At the MS0 level, Fr2BaCl4 (I4/mmm, No. 139) shows a volume of 45.3 Å³/atom.

At the MS-B86bl level, LaSn2Sb (P4/mmm, No. 123) (remark: doubtful) shows a mean Fermi velocity of 6.928 10⁵ m/s.

At the r2SCAN+SOC level, Nb4TaMo3 (P4/mmm, No. 123) shows a volume of 17.0 Å³/atom.

At the optPBE-vdW level, Mg2Au4Se3S5 (P1) (remark: doubtful: it includes the strain energy of another functional's geometry) shows an energy of formation of -0.45 eV/atom.

According to HSE06, ordered Zr0.5Ti0.5Si (Pmn21, No. 31) (remark: doubtful: it includes the strain energy of another functional's geometry) has an energy of formation of -0.91 eV/atom.

In the lab, MgF2 (P42/mnm) shows a band gap of 12.2 eV. At the PBEsol+D3(BJ) level, rutile MgF2 (P42/mnm) (started as Pnnm) shows a theoretical smallest direct gap of 7.039 eV.

At the PBEsol level, BaCaMo2N2 (P-4m2, No. 115) shows an elastic constant C33 of 152.0 GPa, an elastic constant C44 of 34.85 GPa, a Drude plasma energy (mean over directions) of 3.804 eV, a Drude plasma energy (in the basal plane) of 4.367 eV, a resistivity times mean free path, ρλ (mean over directions) of 18.18 10⁻¹⁶ Ω m² and a resistivity times mean free path, ρλ (in the basal plane) of 13.60 10⁻¹⁶ Ω m².

At the r2SCAN level, ScInS2 (R-3m) shows a volume of 22.7 Å³/atom.

When unstrained NaO3 (Imm2) is measured, the volume is 13.33 Å³/atom (diffraction). At the r2SCAN+rVV10 level, sodium ozonide (P21, No. 4) (+1% uniaxial strain parallel to [001]) shows a volume of 12.6 Å³/atom.

At the HSE06 level, SrNi2Si2 (I4/mmm) (-2.4% biaxial strain in the (001) plane) (remark: without LO-TO splitting) shows a top optical phonon of 365 cm-1.

According to PBEsol, Ta4CoSi (I422, No. 97) has a density of states within about 0.2 eV of the Fermi level of 0.890 states/eV per atom, a shear modulus (Hill average) of 104.9 GPa, a Young's modulus (Hill average) of 273.7 GPa, an elastic constant C11 of 356.3 GPa, an elastic constant C12 of 192.1 GPa and an elastic constant C13 of 158.8 GPa.

At the PBEsol level, YIn2AlN4 (Pmm2, No. 25) (remark: doubtful) shows a mean electronic relative permittivity of 7.003 and a long-wavelength refractive index (mean over directions) of 2.646.

According to PET-MAD-S 1.6 (machine-learned potential), Hf4Ru (I4/m, No. 87) has a lowest optical phonon at the zone centre (negative if imaginary) of 61.51 cm⁻¹.

According to PBEsol, NaCaCdSb (F-43m) (on the lattice of NaCaCdBi) has a lowest optical phonon at the zone centre (negative if imaginary) of 62.07 cm⁻¹.

According to r2SCAN, Ruddlesden-Popper Ba2ZrO4 (I4/mmm) (remark: without LO-TO splitting) has a top optical phonon of 533 cm-1.

At the PET-MAD-S 1.6 (machine-learned potential) level, Sc2InSe (R-3m) shows a lowest optical phonon at the zone centre (negative if imaginary) of 100.1 cm⁻¹.